According to MACE-MPA-0 (machine-learned potential), theta-aluminium oxide has a mean atomic volume of 9.7 Å^3/atom. Experimentally, Al2O3 (C2/m) has a volume of 9.37 Å³/atom (diffraction).

According to DFT (PBEsol), tetragonal ScNi2Ge2(100) surface (I4/mmm, #139) (7.7 Å thick film) has a calculated band gap of 0.00 eV.

According to HSE06 hybrid DFT, orthorhombic ordered GaP0.4Sb0.6(010) surface (Imm2, #44) (10.3 Å thick film) has an E_vac − E_CBM of 4.12 eV.

At the DFT-LDA level, a sheet of BiSeBr (P3m1) (4 layers) shows a cleavage energy of 0.20 J/m².

According to HISS, rhombohedral BaCaBiBr(10-11) surface (R-3m, #166) (4.5 Å thick film) has a calculated band gap of 2.16 eV.

According to r2SCAN meta-GGA, cubic V12GeAs3 (Fm-3, #202) has an enthalpy of formation of -0.49 eV atom⁻¹.

At the PBEsol+SOC level, Cr substituting for Sn in Ag2ZnSnS4 (I-42m) (1 in 4) shows a total spin moment per cell of 1.968 Bohr magnetons, a largest single-site spin moment (m_max) of 2.026 Bohr magnetons and a maximum on-site orbital magnetic moment (absolute value) of 0.054 Bohr magnetons.

According to r2SCAN meta-GGA, a neutral vacant cesium site (VCs) in monoclinic ordered Cs0.25Rb0.25K0.5Cl (P2/m, #10) (32-atom host supercell, chemical potentials taken from the elemental phases) has a formation enthalpy of 5.67 eV.

According to r²SCAN+SOC, a neutral Pt vacancy (site 2 of 3) in Ba2Pt4NiGe3 (P-4m2) (30-atom cell) has an electronic density of states near the Fermi level (within about 0.4 eV) of 0.716 states/eV per atom.

At the r2SCAN meta-GGA level, tetragonal K2LiScCl6(100) surface (I4/m, #87) (10.3 Å thick film) shows a surface energy of 0.32 J/m².

According to RS-DDH, the neutral hydrogen interstitial (H(i)) in rhombohedral CsClF6 (R-3, #148) (24-atom simulation cell) has a calculated largest Eg near the Fermi energy of 5.213 eV, a calculated energy of the lowest unoccupied state relative to the highest occupied state of 5.213 eV, a total spin moment per cell of 1 Bohr magnetons and a largest single-site spin moment (m_max) of 0.536 Bohr magnetons.

At the r2SCAN meta-GGA level, orthorhombic SrPtAl2Si (Fmm2, #42) shows an electronic density of states near the Fermi level (within about 0.4 eV) of 0.320 states/eV per atom.

At the HISS level, a nanosheet of monoclinic HfTiSnS6 (Cm, #8) (2 layers thick) shows a calculated minimum direct band gap of 2.151 eV and a hole eff. mass (directional harmonic avg.) of 0.398 mₑ.

According to DFT (PBEsol), the (100) surface of Sc5PSe4 (I4/m) (4.3 Å film) (remark: doubtful) has an electronic density of states near the Fermi level (within about 0.2 eV) of 0.711 states/eV per atom.

According to DFT-LDA, monoclinic Ag5Cu2(100) surface (C2/m, #12) (4.7 Å thick film) (remark: doubtful: it includes the strain energy of another functional's geometry) has a surface energy of 1.65 J/m².

According to vdW-DF2, hexagonal La3Rh2CuIn3(10-10) surface (P-62m, #189) (6.5 Å thick film) has an electronic density of states near the Fermi level (within about 0.2 eV) of 0.768 states/eV per atom.